Computed values

CaAl2O4 (Fd-3m) / r²SCAN, of the electrons alone, at long wavelengths / optical birefringence: 0.000 / n: 1.773 [experimental value: CaAl2O4 (P21/c): size of the birefringence = 0.02 (single crystal, at 589 nm), refractive index = 1.643 (at 589 nm)]
Heusler Co$_{2}$FeGe (Fm$\bar{3}$m), (111) face / r²SCAN / E$_{surf}$: 2.36 J/m^2
Fe$_{11}$O$_{12}$ (P$\bar{1}$), element: Fe / PBEsol+U+V (U and V by linear response) / maximum atomic moment m$_{max}$ within PBEsol+U+V: 3.85 μB
tetradymite-type Sb$_{2}$Te$_{2}$Se / r²SCAN+rVV10 / volume per atom: 31.1 Å³/atom [experimental value: volume = 30.32 Å³/atom (302 K, diffraction)]
tetragonal rutile stannic oxide / r²SCAN / BTE-calculated LTC along the a axis at 300 K using r2SCAN: 39.25 W/m-K / κ$_{L}$ along b at 300 K (r2SCAN, phonon BTE): 39.25 W/m-K / lattice thermal conductivity κ$_{L}$ in the c direction at 300 K from the phonon BTE with the r2SCAN functional: 59.83 W/m-K / Λ$_{50}$ at 300 K (phonon BTE, r2SCAN): 80.5 nm / κ$_{L}$ (avg., isotopically pure, 300 K, r2SCAN-BTE): 48.73 W/m-K / 4-phonon to total scattering rate ratio for heat-carrying modes (phonon BTE, r2SCAN, 300 K): 4.0 % [experimental value: thermal conductivity = 55 W/(m K) (rutile, in the basal plane), thermal conductivity = 98 W/(m K) (along c, 300 K)]
InAlN$_{2}$ (Pna2$_{1}$) / HSE / computed E$_{g}$ (direct): 2.81 eV / computed band gap including spin-orbit coupling: 2.81 eV [experimental value: Al0.5In0.5N (alloy, wurtzite, P63mc): optical gap = 2.56 eV (film, sputtered on sapphire, degenerate n-type 10^20-10^21 cm-3, Burstein-Moss shifted)]
Nb$_{5}$Se$_{2}$ (I4/mmm) / r²SCAN+rVV10 / computed band gap: 0.00 eV
Na$_{3}$Cd$_{2}$In$_{9}$ (Immm) / r²SCAN+rVV10 / volume per atom: 25.5 Å³/atom
Lu3TaO7 (C2221), (110) surface / r²SCAN / E$_{surf}$: 1.25 J/m^2
CuAu$_{6}$Zn$_{2}$ (P4$_{2}$/mnm) / r²SCAN / magnetic moment: 0.00 Bohr magnetons per atom
ZnS (zinc(II) sulfide) (R3m) / r²SCAN / G-modulus: 36 GPa / Young's modulus E: 93 GPa [experimental value: ZnS (zinc blende, F-43m): Young's modulus = 74.5 GPa; ZnS (β, F-43m): shear modulus = 31.8 GPa (polycrystal)]
RbNa$_{3}$Ag$_{8}$ (R3m) / r²SCAN / electron–phonon coupling constant times mean square phonon energy: 27.9 meV² / ω$_{log}$ (r2SCAN, with any SOC correction): 8.5 meV